compound & symmetry & case & theory & remark & result & measured \\
\hline
Li3Ta8Ir8Ga3Sn5 & R3m & (10-11) surface & r²SCAN & may be polar & specific surface energy 2.0 J/m² & - \\
rhombohedral perovskite mercury titanate & R3c & - & HSE06 & - & theoretical smallest direct gap 2.79 eV; theoretical band gap in the presence of spin-orbit coupling 2.73 eV & - \\
CaSiF₆ & R3̄, #148 & - & r²SCAN & - & theoretical band gap E$_g$ 8.7 eV & - \\
GdNb$_2$O$_6$ (gadolinium niobium oxide) & P$\bar{1}$ & - & r²SCAN & - & D$_{calc}$ 5.87 g/cm3; energy relative to the most stable decomposition products 88 meV per atom; cohesive energy 6.89 eV/atom & - \\
PaTcTe$_6$S$_4$O$_{28}$ & P1 & - & r2SCAN+rVV10 & - & mean atomic volume 14 Å³ per atom & - \\
Co7GeN & F-43m & - & r²SCAN & - & magnetization M 1.1 μB per atom & - \\
Nd3CuO6 & C2/m & - & r²SCAN & - & D$_{calc}$ 6.40 g/cm3; energy relative to the most stable decomposition products 83 meV per atom & - \\
LaNa$_3$H$_2$O$_2$ & I4/mmm & - & r2SCAN+U ΔSCF, scaled to measurement & - & estimated position of the lowest-energy 4f–5d absorption of trivalent cerium 2.25 eV & - \\
GeTe (germanium(II) telluride) & R$\bar{3}$m & - & r²SCAN & - & mean atomic volume 30 Å³ per atom & GeTe (Fm-3m): volume = 27.27 Å³/atom (diffraction) \\
LiCd$_2$GaTe$_4$ (lithium cadmium gallium telluride) & I$\bar{4}$ & - & HSE06 & - & mean atomic volume 32 Å³ per atom & - \\
ZrGa$_2$La$_2$SrN$_6$ & Cc & - & r2SCAN+rVV10 & - & magnetization M 0.0 μB per atom & - \\
Th$_2$LaON$_3$ & Pnma & - & r2SCAN+rVV10 & - & formation energy per atom -2.2 eV/atom & - \\